Compound  Space group  Theory  Remark  Result  lab value
Ba3 In2 Mo1 O9  P-3m1  DFT-r2SCAN  -  volume 14.4 Å³ per atom  -
O5 Sr1 Zn4  Amm2  DD-RSH-CAM with spin-orbit coupling  -  computed excess of the least direct gap over the band gap by DD-RSH-CAM 0.00 eV  -
C4 O4 Sr1  P4/m  r2SCAN+rVV10  -  lowest optical vibration 89 cm⁻¹; highest vibration at Γ, with the longitudinal shift 1841 cm⁻¹; total width of the hyperbolic ranges 282 cm⁻¹; lowest polar vibration 143 cm⁻¹  -
LuSeCl  P21/m  DFT-PBE  -  magnetic moment 0.00 μB per atom  -
Cs1 Cu1 F4  I4/mcm  r2SCAN+rVV10  -  formation energy -2.16 eV per atom  -
Ba1 O3 Te1  R3c  DFT-HSE06  -  computed least direct gap 3.92 eV  Ba1 O3 Te1 (P21/m): smallest direct gap = 3.8 eV (powder, diffuse reflectance)
K2 Se2 Te1  Imm2  DFT-r2SCAN  -  static dielectric constant 25.1  -
NaLi2PH2  Pmc21  DFT-r2SCAN  -  volume 13.1 Å³ per atom  -
Bi1 Ca1 Pd1  F-43m  DFT-r2SCAN  -  magnetic moment 0.00 μB per atom  -
Li1 Mo1 Tc2  Fm-3m  DFT-r2SCAN  -  volume 13.8 Å³ per atom  -
Br4 Ge1 Li2  Pnma  r2SCAN+rVV10  -  density 3.74 g/cm³; cohesive energy 3.09 eV/atom  -
Ba2BiSb2  Immm  r2SCAN+rVV10, from the optical spectrum  -  plasma energy of the free electrons 3.69 eV  -
I2 Li4 O6 Te2  P2_1/c  r2SCAN+rVV10 with independent particles and HSE06's gap, where absorption reaches 1 per μm  by direct transitions alone, 0.04 eV above the indirect gap  photon energy at which absorption reaches 1 per μm 1.59 eV  -
Sr2PbO3  Immm  r2SCAN+rVV10  -  density 6.96 g/cm³; energy above competing phases 38 meV/atom; cohesive energy 5.00 eV/atom  -
CaTa4O11  P6322  DFT-r2SCAN  -  electronic permittivity 4.74; lowest optical vibration at Γ 63 cm⁻¹; highest vibration at Γ, with the longitudinal shift 908 cm⁻¹  -
BeBrCl  Cmmm  DFT-r2SCAN  -  electronic permittivity 2.90  -